Calculated properties

FeCoPtNi [Pmmm], +0.75% biaxial strain in the (001) plane; rVV10; magnetic moment 1.39 μB/atom [experiment: unstrained FeCoPtNi (alloy, Fm-3m): saturation moment per atom = 1.452 μB (50 K, isothermal magnetization)]